{"compound": "Rb2LiMoF6", "space_group": "Fm-3m", "method": "r2SCAN", "total magnetic moment per atom [μ_B/atom]": 0.3}
{"compound": "Li3CeBi2", "space_group": "P-3m1", "system": "-0.75% biaxial strain in the (10-10) plane", "method": "r2SCAN", "total magnetic moment per atom [μ_B/atom]": 0.2}
{"compound": "FeBe₃", "space_group": "P4/mmm", "system": "+1.6% uniaxial strain along [110]", "method": "HSE06", "remark": "not the ground state; doubtful: it relaxed to a cell whose proportions differ from the given one's by over 8%", "total magnetic moment per atom [μ_B/atom]": 0.0}
{"compound": "CoMo₃", "space_group": "Immm", "method": "r2SCAN", "total magnetic moment per atom [μ_B/atom]": 0.5}
{"compound": "MnNi₅", "space_group": "Cmmm", "method": "AM05", "total magnetic moment per atom [μ_B/atom]": 1.0}
{"compound": "Sr₈CoIrAu₂", "space_group": "I4/mmm", "method": "HSE06", "total magnetic moment per atom [μ_B/atom]": 0.2}
{"compound": "SrMnGe", "space_group": "P4/nmm", "system": "+1% uniaxial strain along [001]", "method": "AM05", "total magnetic moment per atom [μ_B/atom]": 0.7}
{"compound": "MnCo2Sn", "space_group": "Fm-3m", "method": "r2SCAN+rVV10", "total magnetic moment per atom [μ_B/atom]": 1.3, "experimental value": "saturation moment per atom 1.27 μB (saturation magnetisation)"}